First-principles data

## Na4SnO3 (Cc, #9)
the RPA on the volume (on PBEsol's orbitals) results
V0 (RPA): 16.71 Å3/atom

## K4NaCl5 (R-3m, #166)
the RPA on the volume (on PBEsol's orbitals) results
V0 (RPA): 28.96 Å3/atom

## Sr2Ti3O8 (C2/m)
the RPA on the volume (on r2SCAN's orbitals) results
V0 (RPA): 13.30 Å3/atom

## CaY2Te4 (P2/m, #10)
the RPA on the volume (on r2SCAN's orbitals) results
V0 (RPA): 34.01 Å3/atom

## KNaCl2 (R-3m)
the RPA on the volume (on PBEsol's orbitals) results
V0 (RPA): 26.22 Å3/atom

## Ni9Si2Sb (P4/mmm, #123)
the RPA on the volume (on r2SCAN's orbitals) results
V0 (RPA): 11.46 Å3/atom

## rock-salt magnesium monosulfide
the RPA on the volume (on r2SCAN's orbitals) results
V0 (RPA): 17.35 Å3/atom
expt.: volume 17.61 Å³/atom (diffraction)

## margarite (CaAl4Si2O10(OH)2)
the RPA on the volume (on r2SCAN's orbitals) results
V0 (RPA): 10.28 Å3/atom

## NiB4 (R-3m, #166)
the RPA on the volume (on r2SCAN's orbitals) results
V0 (RPA): 7.33 Å3/atom

## MgZn3S4 (P-43m, #215)
the RPA on the volume (on r2SCAN's orbitals) results
V0 (RPA): 20.48 Å3/atom

## Hf3CuSi3 (C2/m, #12)
the RPA on the volume (on r2SCAN's orbitals) results
V0 (RPA): 16.07 Å3/atom

## SrCuBi (P63/mmc)
the RPA on the volume (on r2SCAN's orbitals) results
V0 (RPA): 27.11 Å3/atom